Lattice constant c: theory against experiment

stannite Cu2ZnSiTe4 (I-42m): calculated: r²SCAN 11.9 Å; PBEsol 11.81 Å; HSE06 11.97 Å | experiment: 11.789 Å (tetragonal)
trigonal silver fulminate (AgNCO) (R-3): calculated: r2SCAN+D3(BJ) 5.652 Å; PBEsol 5.676 Å; r²SCAN 5.674 Å | experiment: 5.713 Å (diffraction); 5.726 Å (trigonal, single crystal, X-ray diffraction)
CaFCl (P4/nmm): calculated: LDA 6.631 Å | experiment: 6.818 Å; 6.81 Å (rorisite); 6.84 Å (PbFCl type); 6.809 Å (PbFCl type)
CaHg2 (P6/mmm): calculated: r²SCAN 3.615 Å | experiment: 3.573 Å (AlB2 type)
SrAgP (P63/mmc): calculated: HSE06 8.315 Å; r²SCAN 8.317 Å; PBEsol 8.242 Å | experiment: 8.23 Å (X-ray diffraction)
Ba2CaB6O12 (R-3): calculated: HSE06 18 Å | experiment: 17.68 Å (diffraction)
Ba2CuSi2O7 (P-421m): calculated: HSE06 5.308 Å; r²SCAN 5.281 Å | experiment: 5.313 Å (diffraction)
CI4 (I-42m): calculated: r2SCAN+D3(BJ) 9.645 Å; HSE06+D3 9.772 Å | experiment: 9.576 Å (298 K, neutron powder diffraction); 9.558 Å
Ce3Ni2B2N3 (I4/mmm): calculated: r²SCAN 20.2 Å | experiment: 20.25 Å (295 K, X-ray powder diffraction); 20.283 Å (diffraction)
CrI3 (R-3): calculated: rVV10 19.68 Å | experiment: 19.807 Å (diffraction)
Ti4SiC3 (P63/mmc): calculated: r²SCAN 22.61 Å | experiment: 22.6 Å
Ruddlesden-Popper Eu3Ti2O7: calculated: PBE+U 20.4 Å | experiment: 20.28 Å (Sr3Ti2O7 type)
Li8PbO6 (R-3): calculated: PBEsol 15.64 Å; PBE 15.84 Å | experiment: 15.63 Å (diffraction)
Ba2Ag2NiO2Se2 (I4/mmm): calculated: r²SCAN 20.19 Å | experiment: 19.888 Å (5 K, powder neutron diffraction)
Sc2Ir5CoB2 (P4/mbm): calculated: PBE 3.036 Å | experiment: 3.031 Å (Ti3Co5B2 type, 298 K)
CaCdSn (P-62m): calculated: LDA 4.565 Å; PBEsol 4.623 Å | experiment: 4.7 Å (single crystal, powder XRD); 4.7 Å